## Bi2 Li4 Na1 Pt2 [P3m1]
r2SCAN results
volume: 18.0 Å³/atom

## Ag1 Au3 Lu2 Y2 [I-4m2]
r2SCAN results
volume: 22.4 Å³/atom

## MAX-phase Ti2GeC
r2SCAN results
volume: 13.3 Å³/atom

## C4 Si3 Zr1 [P3m1]
PBE results
volume: 11.9 Å³/atom

## F1 Fe1 Na1 O4 P1 [C2/c]
r²SCAN+U results
volume: 11.3 Å³/atom
experiment: F1 Fe1 Na1 O4 P1 (Pbcn): volume = 12.87 Å³/atom (293 K, diffraction)

## Rb5NaP2 [P-6m2]
LAK results
volume: 36.7 Å³/atom

## Be1 Cl3 Li1 [Cmc2_1]
PBE results
volume: 22.1 Å³/atom

## Ag1 Al1 Te4 Zn2 [I-42m]
r2SCAN results
volume: 29.6 Å³/atom

## B1 Mn1 O4 Ra1 [P-6]
r²SCAN+U+rVV10 results
volume: 13.5 Å³/atom

## C1 Ge2 Th1 Ti2 [P4/mmm]
r2SCAN results
volume: 17.0 Å³/atom

## vacancy-ordered double perovskite Cs2PtCl6 [Fm-3m]
r²SCAN+rVV10 results
volume: 28.9 Å³/atom
experiment: volume = 29.41 Å³/atom (diffraction)

## Be1 Cu4 Ti1 [Cmc2_1]
r2SCAN results
volume: 11.7 Å³/atom

## ordered CsMo3Te1.5S1.5 [P-62m]
r²SCAN+rVV10 results
volume: 26.2 Å³/atom

## Br2 Pd3 S4 [C2/m]
optB86b-vdW results
volume: 21.2 Å³/atom

## B2 Ir1 Os1 [Imm2]
r2SCAN results
volume: 10.5 Å³/atom

## C1 Lu2 N2 O2 [P-3m1]
PBE results
volume: 13.4 Å³/atom